First-principles data

As1 La1 Ni1 (space group P6_3/mmc, No. 194); PBEsol; formation energy: -1.1 eV/atom
Al5 As1 Ga3 Sb7 (space group R3m, No. 160); mBEEF (remark: doubtful: it includes the strain energy of another functional's geometry); formation energy: -0.3 eV/atom
Cu2 In1 Sb1 (space group P2_1/m, No. 11); r2SCAN; formation energy: 0.1 eV/atom
Co1 Pd1 S2 (space group P-6m2, No. 187); OFR2; formation energy: -0.3 eV/atom
C3 Mo2 Zr2 (space group R-3m, No. 166); r2SCAN; formation energy: -0.3 eV/atom
Al3 Rh1 (space group P6_3/mmc, No. 194); r2SCAN; formation energy: -0.7 eV/atom
Ag2 Ba1 Ga1 (space group R-3m, No. 166); r2SCAN; formation energy: -0.3 eV/atom
Al1 Ga1 Ta4 (space group Cmmm, No. 65); PET-OMat-S (machine-learned potential); formation energy: -0.1 eV/atom
Co5 Mg1 V4 (space group P4/mmm, No. 123); PBEsol; formation energy: -0.1 eV/atom
MgAu2Al (space group Fm-3m); TM; formation energy: -0.4 eV/atom
Al3 Hf2 Mn4 (space group P-3m1, No. 164); PET-OMat-S (machine-learned potential); formation energy: -0.3 eV/atom
Au3 Mn2 Ni1 (space group Cmmm, No. 65); PBEsol; formation energy: 0.0 eV/atom
Fe12 La1 (space group I4/mmm, No. 139); PET-OMat-S (machine-learned potential); formation energy: 0.1 eV/atom
CdZnSSe (space group Pmm2); SevenNet-l3i5 (machine-learned potential); formation energy: -0.7 eV/atom
As1 In3 Te4 Zn1 (space group P1, No. 1), P1 order with 39% unlike pairs; r2SCAN; formation energy: -0.5 eV/atom
Pt2 S8 Sn1 V1 (space group P3m1, No. 156); optPBE-vdW; formation energy: -0.6 eV/atom
Ag2 Ba1 P2 Sr1 (space group P-3m1, No. 164); MS2; formation energy: -0.8 eV/atom
Ir1 Pd3 Si4 Zr2 (space group P-4m2, No. 115); PET-OMat-S (machine-learned potential); formation energy: -0.8 eV/atom
Cd3Be2Se4Te (space group R3m); optB88-vdW (remark: doubtful: it includes the strain energy of another functional's geometry); formation energy: -0.5 eV/atom
Hg3 Pb1 Te4 (space group Cm, No. 8); r2SCAN (remark: doubtful: a label or description may not fit the structure that was computed); formation energy: -0.2 eV/atom
Bi1 Ca3 Na3 Sb2 (space group P-62m, No. 189); SCAN+rVV10; formation energy: -0.8 eV/atom
Ga2 S1 Te1 (space group P-6m2, No. 187), P3m1 order with 0% unlike pairs; PET-OMAD-S+D3(BJ) (machine-learned potential); formation energy: -0.4 eV/atom
Co1 Mn1 O6 Y2 (space group R-3, No. 148); PBEsol; formation energy: -2.5 eV/atom
Fe1 Sc2 Sn2 Tl4 (space group I4/mmm, No. 139); PBEsol; formation energy: 0.0 eV/atom
S3 Sn1 Sr2 (space group C2/m, No. 12); HSE06; formation energy: -1.6 eV/atom
Mg4 Nb2 O9 (space group P321, No. 150), P321 order with 8% unlike pairs; MACE-MPA-0 (machine-learned potential); formation energy: -2.7 eV/atom; vs lab value: Mg4 Nb2 O9 (P-3c1): formation enthalpy = -4424 kJ/mol (powder, DSC heat of reaction of MgO with Nb2O5)
Au1 Na1 Se2 (space group C2/m, No. 12); HSE06 (remark: doubtful: it includes the strain energy of another functional's geometry); formation energy: -0.5 eV/atom
Ag3 La4 Pd1 (space group Pmm2, No. 25); r2SCAN; formation energy: -0.4 eV/atom
Cu2 Ni1 Ti1 (space group P4/nmm, No. 129); MS1; formation energy: -0.2 eV/atom
Cl3 Co1 Li1 (space group Cmc2_1, No. 36), spins ferromagnetic; r2SCAN+D3(BJ); formation energy: -1.5 eV/atom
Al1 Li2 (space group Immm, No. 71); SevenNet-l3i5 (machine-learned potential) (remark: doubtful: it relaxed to a cell whose proportions differ from the given one's by over 8%); formation energy: -0.1 eV/atom
Co2 Ru1 Si3 Ti3 (space group Amm2, No. 38); PBEsol; formation energy: -0.9 eV/atom